Simulation summary

| compound | symmetry | case | method | remark | result | measured |
|---|---|---|---|---|---|---|
| Lu4IrAuAg2 intermetallic | No. 166 | - | LDA | - | average DOS within approximately ±0.2 eV of the Fermi level 0.568 states/eV per atom | - |
| ZnIn2Se4 | I-4 | +1.5% biaxial strain in the (001) plane | r2SCAN | without LO-TO splitting | maximum zone-center phonon frequency (no LO-TO splitting) 209 1/cm | - |
| ordered Hf0.4Ti0.6O2 | No. 12 | - | MACE-MPA-0 (machine-learned potential) | - | lowest optical phonon frequency at Γ (imaginary shown as negative) -175.9 1/cm | - |
| LiNbO2 | P63/mmc | +3% biaxial strain in the (0001) plane | PBE0@PBE | - | calculated electronic band gap 2.8 eV | - |
| ordered Hf0.25Ti0.75O2 | No. 12 | under uniaxial strain of -0.75% in the [001] direction | PBE | - | cell parameter a 9.419 angstrom; lattice constant b 6.087 angstrom; lattice parameter c 4.672 angstrom; calculated density 5.581 g/cm3; average nearest-neighbor distance 1.974 angstrom; shortest Ti–X distance (X in the first shell) 1.952 angstrom | - |
| CaZrO2F2 | R3m | - | PBEsol | - | calculated electronic band gap 4.2 eV | - |
| ordered Hf0.5Ti0.5Si2 | No. 22 | - | r2SCAN | - | average DOS within approximately ±0.2 eV of the Fermi level 0.315 states/eV per atom | - |
| Hg4SSeTe2 | P3m1 | +0.8% uniaxial strain along [0001] | r2SCAN | - | E_strain 0.359 meV/atom; uniaxial stress σ (positive in tension) 0.469 GPa | - |
| CdCl2-type NiCl2 | - | under 3 GPa | PBE+D3(BJ) | - | V/N 18 Å³ per atom | NiCl2 (R-3m) at ambient pressure: volume = 20.31 Å³/atom (diffraction) |
| rubidium manganese oxide (Rb2Mn2O3) | No. 199 | - | PBE+U | - | calculated gap between occupied and unoccupied bands at the sampled k-points (may overestimate the band gap, reported as 0 below 0.1 eV) 0.87 eV | - |
| MoSnS2Se2 | P3m1 | - | LDA+SOC | doubtful | average DOS within approximately ±0.2 eV of the Fermi level 0.251 states/eV per atom | - |
| tetragonal TiBaO3 | - | under uniaxial strain of +1.2% in the [001] direction | r2SCAN | - | calculated min. direct gap 2.753 eV | unstrained TiBaO3 (tetragonal, P4mm): smallest direct gap = 3.13 eV (single crystal, 298 K, from k^2 extrapolation, optical absorption edge) |
| In3Al5N8 | Cm | - | r2SCAN | doubtful: it includes the strain energy of another functional's geometry | E_f -1.0 eV per atom | - |
| ordered Ta1.5Nb0.5O5 | No. 6 | +4.5% (100) biaxial strain | PBEsol | - | cell parameter a 3.725 angstrom; lattice constant b 4.035 angstrom; lattice parameter c 13.60 angstrom; calculated density 6.462 g/cm3; average nearest-neighbor distance 1.962 angstrom; shortest Nb–X distance (X in the first shell) 1.915 angstrom | - |
| Ti3TaSi2Ge2 | No. 47 | - | r2SCAN | - | average DOS within approximately ±0.2 eV of the Fermi level 0.543 states/eV per atom | - |
| titanium platinum palladium silicide (Ti4PtPd3Si8) | No. 6 | - | PET-MAD-S 1.6 (machine-learned potential) | - | E_f -0.5 eV per atom | - |
| In2PAs | C2 | - | HSE06 | - | calculated electronic band gap 0.7 eV | - |
| ordered PbZr0.5Ti0.5O3 | No. 123 | starting from the P4/mmm structure | PBE | - | C13 100.3 GPa; C33 282.8 GPa; C44 76.79 GPa; Poisson's ratio (Voigt–Reuss–Hill average) 0.282; polycrystalline longitudinal elastic wave velocity v_l 5.881 km s⁻¹; transverse wave speed c_T in a polycrystalline solid 3.241 km s⁻¹ | - |
| GeBiSb3Te7 | No. 156 | under uniaxial strain of -1.6% in the [1-100] direction | GLLB-SC | - | calculated electronic band gap 0.4 eV | - |
| epsilon-FeSi | No. 198 | +0.8% (001) biaxial strain | r2SCAN | without LO-TO splitting | maximum zone-center phonon frequency (no LO-TO splitting) 483 1/cm | unstrained FeSi (cubic B20, P213): highest zone-centre phonon = 436 cm⁻¹ (Raman scattering) |
| ordered In0.5Ga0.5P0.5Sb0.5 | No. 156 | +2% (0001) biaxial strain | PBEsol | - | V/N 28 Å³ per atom | - |
| hafnium platinum sulfide (HfPtS4) | No. 10 | +0.75% (100) biaxial strain | MS2 | - | hole effective mass (harmonic mean over directions) 0.703 mₑ | - |
| rutile-type WO2 | - | - | PBEsol | - | lowest optical phonon frequency at Γ (imaginary shown as negative) 137.2 1/cm | - |
| manganese titanium chloride (MnTiCl6) | - | 2D slab, biaxial in-plane strain ε = -2.4% | PBE | - | highest spin magnetic moment among all atomic sites 4.302 μ_B | - |